Fe2NiSiO6 in #63 by r2SCAN+U → mean atomic volume 10 Å³/atom
Mg2Ag2O3 in #141 by r2SCAN+rVV10 → mass density 5.31 g/cc, cohesive energy (E_coh) 4.17 eV per atom
AlNi9Lu2 in #65 by DFT (r2SCAN) → mass density 9.52 g/cc, ΔE vs. competing phases 13 meV atom⁻¹, cohesive energy (E_coh) 4.91 eV per atom, total density of states (TDOS) at EF 0.71 per eV per atom
La2FeRhTe6 in P21/c by r2SCAN+rVV10 → formation enthalpy -1.0 eV per atom
OsSe6 in P21 by r2SCAN+rVV10 → formation enthalpy -0.1 eV per atom
PbBr2 in Fm-3m by DFT (r2SCAN) → net spin moment 0.0 μB per atom
Bi2UO6 (bismuth uranate) in #164, (01-12)-oriented surface by DFT (r2SCAN) → surface energy σ 0.6 J/m²
Pd2V4Mg in #139 by r2SCAN+rVV10 → modulus of elasticity in shear 54 GPa, Young's modulus E 145 GPa
GaZnAsPo in #186 by DFT (r2SCAN) → formation enthalpy -0.3 eV per atom
Si2S5 in #1 by r2SCAN+rVV10 → formation enthalpy -0.6 eV per atom
GaCr2Ge in #129 by DFT (r2SCAN) → mass density 6.53 g/cc, ΔE vs. competing phases 77 meV atom⁻¹, cohesive energy (E_coh) 3.42 eV per atom, total density of states (TDOS) at EF 0.39 per eV per atom
ilmenite silver antimonate in #148 by hybrid DFT (HSE06) → calculated smallest direct gap 1.85 eV [experiment: AgSbO3 (Fd-3m): band gap 2.3 eV (powder, spectroscopic ellipsometry)]